Calculated properties

DFT-r2SCAN gives NaLi₂N₉ [C2/m, No. 12] a crystal density of 1.910 g/cc, a mean nearest-neighbour distance of 1.452 Å, a lattice parameter along the a axis of 5.780 Å, a unit-cell parameter b of 10.21 Å, a cell parameter along the c axis of 4.992 Å and a β angle of the conventional unit cell of 106.1 °.

DFT-r2SCAN predicts that ordered Ba₀.₅Sr₀.₅Zn₂ [Imm2, No. 44] has an atomic volume of 24.7 Å³ per atom.

r²SCAN+D4 gives AuS₂Cl [C222₁, No. 20] (remark: doubtful) a harmonic mean of the directional hole effective masses of 0.810 m₀.

DFT-PBEsol predicts that ordered Al₀.₅Ga₁.₅Se₂Te [Cm, No. 8] has a harmonic mean of the directional hole effective masses of 0.728 m₀.

DFT-HSE06 gives ZnNi₂Cu₃ [P6/mmm, No. 191] a theoretical energy gap of 0.00 eV.

DFT-PBEsol predicts that ZrRu2N3 [P4/mmm] has a min. optical phonon freq. at Γ (imag. as negative) of -453.4 1/cm.

DFT-PBEsol predicts that Cd2Hg3S5 [R3m] (remark: without LO-TO splitting) has a top zone-centre optical mode of 288 1/cm.

BLYP+D3(BJ) gives Cs₂Na₂HgP₂ [R3̄m, No. 166] an atomic volume of 34.4 Å³ per atom.

DFT-PBEsol predicts that ordered In₀.₄Ga₀.₆Sb [I4̄m2, No. 119] (remark: without LO-TO splitting) has a top zone-centre optical mode of 214 1/cm.

PBEsol+DMFT predicts that orthorhombic CuGeO3 [Pmma] (-1% biaxial strain in the (001) plane) (remark: not the ground state) has a largest long-lived d-shell local moment in the paramagnetic state of 0.859 μ_B and a maximum short-time (τ = 0) d-shell moment of 0.939 μ_B.

DFT-PBEsol gives zinc-blende GaSb [F-43m] (remark: without LO-TO splitting) a top zone-centre optical mode of 220 1/cm. When it is measured, the highest zone-centre phonon is 226 cm⁻¹ (by Raman scattering, on a bulk sample).

DFT-PBEsol gives ordered Zn₀.₇₅Hg₀.₂₅Se₀.₅S₀.₂₅Te₀.₂₅ [Pm, No. 6] a B0 of 58 GPa.